First-principles data

α-MnTe [P63/mmc], +1.6% biaxial strain in the (0001) plane by PBE → mean atomic volume 23.9 Å³ per atom [experiment: unstrained MnTe (P63/mmc): volume 25.70 Å³/atom (300 K, diffraction)]
α-NiS by r²SCAN+rVV10 → formation energy -0.44 eV per atom [experiment: formation enthalpy -92.8 kJ/mol (NiAs type, 298 K)]
Mo₅WN₆ [C2/m, monoclinic] by PBE (remark: doubtful: it includes the strain energy of another functional's geometry) → formation energy -0.41 eV per atom
spinel Sn₃N₄ [Fd-3m, cubic], at 3 GPa by PBEsol (remark: doubtful) → hole effective mass mh* harmonically averaged over directions 0.808 mₑ
HfSnO4 [P-3m1], +1% biaxial strain in the (0001) plane by rVV10 → theoretical direct band gap 2.005 eV
InBNAs [R3m, rhombohedral] by PBEsol (remark: without LO-TO splitting) → highest optical phonon frequency at Γ 944 cm^-1
CaF2-type CoSi₂ by r2SCAN → wavenumber of the lowest-lying optical phonon at the Brillouin zone centre (negative if imaginary) 339.9 cm^-1
La₃Cs₃Si₂I₄ [Cc, monoclinic], under biaxial strain of +1% in the (001) plane by PBE+D3(BJ) → theoretical band gap 0.56 eV
Cd₄TeS₃ [P-43m, cubic], uniaxially strained by +2.4% along [111], zero transverse strain by PBE → effective mass of electrons 0.09 mₑ
Sc₂Cu₂S₃Se [C2, monoclinic], -3% uniaxial deformation along [100] by PBEsol → mean atomic volume 20.9 Å³ per atom
Hg₄PbS₅ [Imm2, orthorhombic], biaxially strained by +2% in the (100) plane, cell otherwise fixed by PBE+D3 → hole effective mass mh* harmonically averaged over directions 1.617 mₑ
B20 CoSi by r2SCAN → mean atomic volume 10.5 Å³ per atom
Nb₂ZrSnO₈ [Pmm2, orthorhombic] by SevenNet-0 (machine-learned potential) (remark: without LO-TO splitting) → highest optical phonon frequency at Γ 640 cm^-1
antifluorite Li2S [Fm-3m] by PET-OMat-S+D3(BJ) (machine-learned potential) → bulk modulus B 47 GPa [experiment: bulk modulus 52 GPa]
TaAlO₄ [C2/m, monoclinic], -0.75% uniaxial deformation along [010] by r2SCAN → mean atomic volume 11.7 Å³ per atom [experiment: unstrained TaAlO4 (C2/m): volume 11.73 Å³/atom (diffraction)]
Nb₂LiKO₆ [R3m, rhombohedral] by r2SCAN → mean atomic volume 15.6 Å³ per atom